HfPtGe2 [Pmn21], (100) surface, 7.7 Å film by PBE -> surface energy 1.33 J m-2
tetragonal SrTiO3 [I4/mcm], (100) surface, 10.9 Å film by PBE -> computed energy gap 2.60 eV; vs expt.: bulk SrTiO3 (perovskite, I4/mcm): band gap = 3.26 eV (single crystal, 3 K, optical absorption)
Hf3N4 [Fd-3m], neutral Hf interstitial, 28-atom cell, N-rich by PBE (remark: doubtful: it includes the strain energy of another functional's geometry) -> defect formation energy 7.82 eV
Mn [Fm-3m, #225] by LDA (remark: doubtful) -> near-Fermi-level density of states (DOS, window half-width ≈ 0.2 eV) 1.548 states/eV per atom, average band velocity magnitude at E_F 3.935 10⁵ m/s
AlNi4CoSi4 [Cmmm, #65] by MACE-MPA-0 (machine-learned potential) -> highest Γ-point phonon frequency of the simulation cell 373.8 1/cm
NiSi2 [Fm-3m], (111) surface, 6.3 Å film by LDA -> near-Fermi-level density of states (DOS, window half-width ≈ 0.2 eV) 0.453 states/eV per atom
AlIn3N4 [Pm-3m] by PBEsol (remark: doubtful: the cell and its end members may not have kept one structure) -> formation energy referenced to the Fm-3m phases of AlN and InN 179.3 meV/atom
β-BiKS2, neutral vacancy on the Bi sublattice, 28-atom host supercell, chemical potentials taken from the elemental phases by LAK (remark: doubtful: it includes the strain energy of another functional's geometry) -> defect formation energy 4.96 eV
Nb2TiN3 [Cmcm, #63] by r2SCAN -> near-Fermi-level density of states (DOS, window half-width ≈ 0.4 eV) 0.369 states/eV per atom
ordered Zr0.6Ti0.4N [C2/m, #12], (100) surface plane, film 14.2 angstroms in thickness by PBE -> workfunction 2.81 eV
AlTaN2O [Cc], (010) surface, 6.1 Å film by B3LYP -> valence band maximum below the vacuum level 5.86 eV
ordered Si1.5Ge1.5N4 [Pm, #6], neutral vacancy on the Si sublattice (site 1 of 3), 28-atom host supercell, chemical potentials taken from the elemental phases by MACE-MPA-0 (machine-learned potential) -> defect formation energy 11.30 eV
SnP [P-3m1], (11-20) surface, 8.3 Å film by BLYP (remark: doubtful: the gap is so narrow that the bands may be crossed or inverted) -> computed energy gap 0.10 eV
Mg2Li3 [C2/m, #12] by PBE+D3(BJ) -> computed energy gap 0.00 eV
Zn3STe2 [Cm, #8], (010) surface plane, film 18.9 angstroms in thickness by PBE -> conduction band minimum below the vacuum level 3.96 eV
Pt3Ge [C2/m, #12] by LDA (remark: doubtful) -> near-Fermi-level density of states (DOS, window half-width ≈ 0.2 eV) 0.232 states/eV per atom
NaLiSe [F-43m], (110) surface, 4.6 Å film by PBE (remark: doubtful: the cells may differ in a second way, such as a distortion that only some of them made, so their differences needn't come from the stated change) -> mean NN distance 2.639 Å, slab thickness d between the centres of the outermost atoms 2.899 Å, shortest interatomic contact 2.527 Å
InN, (11-20) surface plane, film 9.0 angstroms in thickness by B3LYP -> computed energy gap 1.43 eV; vs expt.: bulk InN (P63mc): band gap = 0.7 eV (approximate)
SrCu2O2 [I41/amd] by rSCAN (remark: doubtful: it includes the strain energy of another functional's geometry) -> E_form -1.54 eV atom⁻¹
CrCo2Si Heusler alloy, (110) surface plane, film 6.0 angstroms in thickness by PBE -> magnetic moment 0.54 μ_B/atom
VTiO4 [P21/m, #11] by PBE -> magnetic moment 0.17 μ_B/atom
WTiO4 [I-4m2], (100) surface, 5.8 Å film by LDA -> workfunction 4.43 eV
Cu2Co [C2/m, #12] by MEAM (force field) -> K_0 173 GPa
GaCuSSe [Cc, #9], (010) surface plane, film 3.9 angstroms in thickness by LDA -> computed lowest direct bandgap 1.994 eV; vs expt.: bulk GaCuSSe (I-42d): optical gap = 1.92 eV (temperature not clearly stated, probably 77 K, absorption)